Computed values

Compound  Space group  Method  Compression modulus [GPa]  experiment
CdIn2S4  I-4  MACE-MPA-0 (machine-learned potential)  31  CdIn2S4 (Fd-3m): bulk modulus = 78 GPa (powder, high-pressure X-ray diffraction)
Ru<sub>2</sub>Co<sub>2</sub>PdNi<sub>3</sub>  Pmm2, orthorhombic  PET-OMat-S (machine-learned potential)  190  -
ZrGeSi<sub>2</sub>O<sub>8</sub>  Pm, monoclinic  GGA-PBEsol  249  -
rocksalt zinc(II) sulfide  Fm-3m, cubic  GGA-PBE  88  bulk modulus = 103.6 GPa (6-coordinate, high-pressure phase)
CaPdCdGa<sub>2</sub>  P4/nmm, tetragonal  MACE-MPA-0 (machine-learned potential)  52  -
Zr3Mo4CrN8  P3m1  PET-OMat-S (machine-learned potential)  263  -
alpha-tin  -  PET-MAD-S 1.6 (machine-learned potential)  38  bulk modulus = 42.6 GPa (α (diamond cubic))
B20 nickel monosilicide  P2<sub>1</sub>3, cubic  GGA-PBE  180  bulk modulus = 161 GPa (powder, diamond anvil cell XRD at room temperature)
ilmenite-type ZnSiO3  R-3  rigid-ion Morse (force field)  199  bulk modulus = 216 GPa (ilmenite, static compression XRD)
ordered Cd<sub>0.5</sub>Zn<sub>0.5</sub>O  P3m1, trigonal  GGA-PBEsol  117  -
ScVZn2  P4/mmm  SevenNet-l3i5 (machine-learned potential)  108  -
PbSn<sub>4</sub>Se<sub>5</sub>  I4/mmm, tetragonal  GGA-PBEsol  56  -
InGa<sub>2</sub>As<sub>3</sub>  P6<sub>3</sub>mc, hexagonal  GGA-PBE  55  -
CoNi3SiGe3  Pm  MACE-MPA-0 (machine-learned potential)  143  -
Ga<sub>3</sub>AlN<sub>3</sub>P  Cm, monoclinic  PET-MAD-S 1.6 (machine-learned potential)  152  -
Sn2GeSi  Pmm2  PET-MAD-S 1.6 (machine-learned potential)  53  -